monoclinic HfS8Ti2Zr (P2/m)
functional: r²SCAN+D3(BJ)
remark: doubtful
electron effective mass: 0.62 m_e

CaWO4 (I41/a), (101) surface, 9.5 Å film
functional: WC
ionization potential: 6.05 eV

tetragonal Al2Cu2IrPtTi2 (P-4m2)
functional: DFT-LDA
density of states within about 0.4 eV of the Fermi level: 0.547 states/eV per atom

tetragonal Au4Cu (100) surface (I4/m), film 12.8 angstroms in thickness
functional: DFT (PBEsol)
work function: 5.06 eV

monoclinic Cu2Na2S4Zr (001) surface (C2/m), film 19.5 angstroms in thickness
functional: mBEEF
electron affinity: 2.59 eV

triclinic BrCl3Sb (P1), neutral Cl-on-Br antisite (Cl_Br) (site 1 of 2), 30-atom supercell, elemental reference states
functional: rVV10
formation energy: -0.21 eV

tetragonal NbV5W4 (110) surface (P4/mmm), film 6.5 angstroms in thickness
functional: DFT (PBEsol)
work function: 4.86 eV

hexagonal C2GaGeMo4 (11-20) surface (P-6m2), film 4.6 angstroms in thickness
functional: DFT (PBEsol)
density of states within about 0.2 eV of the Fermi level: 0.719 states/eV per atom

orthorhombic STe2Zn3 (010) surface (Imm2), film 12.4 angstroms in thickness
functional: HISS
remark: doubtful: it includes the strain energy of another functional's geometry
surface energy: 0.30 J/m2

hexagonal Al3PdSc3Si2 (10-10) surface (P-62m), film 5.7 angstroms in thickness
functional: r²SCAN+D3(BJ)
density of states within about 0.2 eV of the Fermi level: 0.359 states/eV per atom

monoclinic LaNaNiO6W (P21/m), neutral O vacancy (V_O) (site 2 of 4), supercell of 40 atoms
functional: PBEsol0
calculated widest gap near the Fermi level: 1.524 eV
calculated gap between filled and empty levels: 1.072 eV
net spin moment of the cell: 6 μB
largest spin moment on one atom: 1.732 μB

AgInTe2 (I-42d), Ti substituting for Ag, 1 in 8
functional: r²SCAN0
remark: doubtful: the moment doesn't fit the electron count, so bands are partly filled on this k-mesh
calculated widest gap near the Fermi level: 1.428 eV
calculated gap between filled and empty levels: 0.000 eV
net spin moment of the cell: 2.25 μB
largest spin moment on one atom: 1.699 μB
measured: undoped AgInTe2 (I-42d): band gap = 1.03 eV

orthorhombic NaCuF3 (sodium copper trifluoride) (Pnma), (100) slab, film 5.6 angstroms in thickness
functional: HSE06 hybrid DFT
ionization potential: 8.32 eV

TmVO4 (I41/amd), (110) surface, 5.0 Å film
functional: PBEsol+SOC
surface energy: 0.76 J/m2

Sn2Ge3STe4 (Cm)
functional: HSE06 hybrid DFT
calculated widest gap near the Fermi level: 0.791 eV
calculated gap between filled and empty levels: 0.791 eV

tetragonal ClHYb (P4/nmm)
functional: r2SCAN meta-GGA
bulk modulus: 49 GPa

Sc2Al3N5 (Imm2), neutral Al vacancy (site 1 of 2), 50-atom cell
functional: r2SCAN meta-GGA
net spin moment of the cell: 3 μB
largest spin moment on one atom: 0.583 μB

trigonal BeHg2Te3 (P3m1), neutral Te vacancy (V_Te) (site 6 of 6), supercell of 36 atoms
functional: r2SCAN meta-GGA
mean outward shift of the defect site's first shell of neighbours: -0.342 Å
largest shift of a host atom: 2.796 Å

rhombohedral Nb3Pt2Ta3 (10-10) surface (R32), film 10.5 angstroms in thickness
functional: HSE03
calculated band gap: 0.00 eV

orthorhombic Co3CuNb2 (Ama2)
functional: HSE06 hybrid DFT
remark: doubtful: it includes the strain energy of another functional's geometry
formation energy: -0.03 eV/atom

monoclinic GeO5SnSr (C2/c), substitutional Pb impurity at the Sn site (Pb_Sn), substituted fraction x = 1/4
functional: HSE06 hybrid DFT
substitution energy: 2.87 eV

orthorhombic CuRhS4Si (Imma), substitutional Pt impurity at the Rh site (Pt_Rh), substituted fraction x = 1/4
functional: HSE06 hybrid DFT
remark: doubtful: it includes the strain energy of another functional's geometry
substitution energy: 1.94 eV

Ta3Si5C8 (Pm), neutral Ta vacancy (site 2 of 3), 32-atom cell, from the pure elements
functional: PET-OMat-S (machine-learned potential)
formation energy: 2.18 eV

monoclinic LaNi4O10Y3 (Pm)
functional: DFT (PBEsol)
electron effective mass: 1.77 m_e

tetragonal AgGa3La2Pd4 (P-4m2)
functional: DFT (PBEsol)
volume: 19.2 Å³/atom

tetragonal Ag2Pd5Zr (100) surface (I4/mmm), film 6.0 angstroms in thickness
functional: r2SCAN meta-GGA
surface energy: 1.65 J/m2

monoclinic PSbSnSr2 (Cm)
functional: PET-OMat-S (machine-learned potential)
transverse speed of sound in a polycrystal: 1.794 km/s
elastic Debye temperature: 188.3 K

monoclinic Ag5Ba6Pd (C2/m), neutral native Pd interstitial (Pd_i), supercell of 36 atoms
functional: HSE06 hybrid DFT
density of states within about 0.4 eV of the Fermi level: 0.643 states/eV per atom

thortveitite-type manganese(II) pyrophosphate (C2/m), substitutional Fe impurity at the Mn site (Fe_Mn), substituted fraction x = 1/8
functional: PBEsol+DMFT
remark: not the ground state
largest lasting moment of a d shell in the paramagnet: 4.874 μB
largest instantaneous moment of a d shell: 4.887 μB

La5Sn3O (P63/mcm), C substituting for O, 1 in 4
functional: DFT-LDA
remark: doubtful: it includes the strain energy of another functional's geometry
substitution energy: 6.23 eV

tetragonal BeHg4Te5 (I-4)
functional: r2SCAN meta-GGA
remark: doubtful: the gap is so narrow that the bands may be inverted
electron effective mass: 0.02 m_e

TaTi2C2Si (P-3m1), neutral C interstitial, 48-atom cell, from the pure elements
functional: HSE06 hybrid DFT
remark: doubtful: it includes the strain energy of another functional's geometry
formation energy: 0.58 eV